DFT-r2SCAN gives Pb2SSe (C2/m) (+3% biaxial strain in the (001) plane) a unit-cell parameter a of 14.68 Å, a lattice constant b of 4.426 Å, a lattice parameter c of 7.254 Å, a theoretical density of 7.493 g/cm³, a mean distance to the closest neighbouring atom of 3.032 Å and a minimum first-shell distance around S of 3.007 Å.
DFT-PBE gives AgRb5Te3 (P-62m, #189) (remark: doubtful: it includes the strain energy of another functional's geometry) a ΔEf of -0.9 eV atom⁻¹.
DFT-PBEsol gives a sheet of PbBrI (remark: doubtful) an electron affinity χ of 4.1 eV.
rev-vdW-DF2 gives SnSiS2F2 (Pmn21) a mean atomic volume of 20 Å³/atom.
DFT-PBE gives Cd5HgZn2Se8 (P3m1) (-2% uniaxial strain along [0001]) (remark: doubtful: the gap is so narrow that the bands may be inverted) a directionally averaged hole effective mass (harmonic mean) of 0.124 m_0.
DFT (LDA) predicts that SnCuAg2 (Pmm2, #25) (+2% biaxial strain in the (001) plane) (remark: doubtful: the k-mesh, or the interpolation on it, may be too coarse) has a density of states N(E) averaged over approximately EF ± 0.2 eV of 0.264 states/eV per atom.
DFT-PBEsol predicts that CaPb2Zr3O9 (Amm2) has an average electron effective mass of 0.62 m_0.
HSEsol predicts that cadmium chromium selenide spinel has a net spin moment of 0.9 Bohr magnetons per atom. Measurements on CdCr2Se4 (Fd-3m) find a saturation moment per atom of 0.8443 μB (single crystal, 4.5 K, dc saturation magnetization at 60 kOe).